DFT results

When Fe (space group Fm-3m) (-0.8% biaxial strain in the (001) plane) is calculated with PET-OMAD-S (machine-learned potential), the volume per atom is 10 Å3/atom. Measurements on unstrained Fe (Im-3m) find a volume of 11.84 Å³/atom (diffraction). When orthorhombic Ta2NbP3 (space group Pmc21) is calculated with DFT-PBE, the volume per atom is 16 Å3/atom. We ran r2SCAN+rVV10 on B2 TaRu and found that its volume per atom is 16 Å3/atom. In experiments on it, the volume is 16.19 Å³/atom (diffraction). When Mo is calculated with DFT-PBEsol, the volume per atom is 15 Å3/atom. Experiment gives it a volume of 15.59 Å³/atom (diffraction). When rocksalt SnS is calculated with AM05, the volume per atom is 24 Å3/atom. Experimentally, it has a volume of 24.39 Å³/atom (diffraction). When rhombohedral Bi8Te9 (space group R-3m) is calculated with DFT (LDA), the volume per atom is 33 Å3/atom. As measured, it has a volume of 34.02 Å³/atom (diffraction). We ran DFT-r2SCAN on tetragonal CuGeO2 (space group P4/nmm) (pressure: 7.5 GPa) and found that its volume per atom is 13 Å3/atom. When SiGe (space group P2/c) (+3% biaxial strain in the (001) plane) is calculated with DFT-PBE, the volume per atom is 18 Å3/atom.